{"formula": "monoclinic sodium trivanadate (NaV3O8)", "sg": "P2_1/m, #11", "xc": "r2SCAN+U", "bulk modulus K [GPa]": 55}
{"formula": "orthorhombic CoO6Y3", "sg": "Cmc2_1, #36", "xc": "r2SCAN+rVV10", "remark": "or more", "conduction-band effective mass [m₀]": 50.00}
{"formula": "orthorhombic F8MoRb2", "sg": "Pnma, #62", "xc": "r2SCAN+rVV10", "mass per unit volume [g/cm³]": 4.22, "energy relative to competing phases [meV atom⁻¹]": -56, "cohesive energy of the solid [eV atom⁻¹]": 4.29}
{"formula": "LaRhGe", "sg": "P4/nmm", "xc": "r2SCAN", "magnetization M [μ_B/atom]": 0.00}
{"formula": "tetragonal Ba11MgO16Sr4", "sg": "I4/mmm, #139", "case": "(301)-oriented surface", "xc": "r2SCAN", "surface energy σ [J/m^2]": 0.50}
{"formula": "tetragonal Bi2MnTi4", "sg": "I4/mcm, #140", "case": "(110)-oriented surface, ISPIN = 1", "xc": "r2SCAN", "surface energy σ [J/m^2]": 0.85}
{"formula": "Sr2Cu3O5", "sg": "Cmmm", "case": "(010) surface, slab: large", "xc": "RPBE", "RPBE adsorption energy of H [eV]": -1.84}
{"formula": "Ta5Sb4", "sg": "I4/m", "xc": "r2SCAN, quasi-harmonic to first order", "r²SCAN orientation-averaged coefficient of linear thermal expansion at room temperature [ppm/K]": 8.5, "average linear thermal expansion coefficient from 300 to 1000 K calculated with r2SCAN [ppm/K]": 8.9, "r2SCAN-calculated mean Grüneisen constant at room temperature": 1.44, "r2SCAN thermal pressure coefficient at room temperature [MPa/K]": 2.75}
{"formula": "ZnSc2O4", "sg": "Fd-3m", "xc": "HSE06", "magnetization M [μ_B/atom]": 0.00}
{"formula": "tetragonal lithium boron nitride (Li3BN2)", "sg": "P4_2/mnm, #136", "xc": "derived from HSE06, and from the study of self-trapping (r2SCAN, with the carrier's self-interaction removed), with any spin-orbit correction", "computed separation of the self-trapped hole level from the CBM (any SOC correction included in the gap) [eV]": 3.52}
{"formula": "tetragonal Ga2SiTe", "sg": "I-42d, #122", "xc": "an optimally tuned hybrid (PBE-based, with a spin-orbit correction)", "computed direct–fundamental bandgap difference (optimally tuned hybrid functional) [eV]": 0.17}
{"formula": "triclinic Ba8O32RuSr7", "sg": "P1, #1", "case": "pH: 7", "xc": "a Pourbaix diagram (r2SCAN, with tabulated energies of ions and oxides)", "aqueous decomposition free energy ΔG_pbx at 1.23 V and pH 7 [eV atom⁻¹]": 0.64, "dissolved plus gaseous atom fraction on an O- and H-free basis (pH = 7, E = 1.23 V) [%]": 94, "PBR based on oxygen-containing solid products (pH 7, 1.23 V)": 0.0}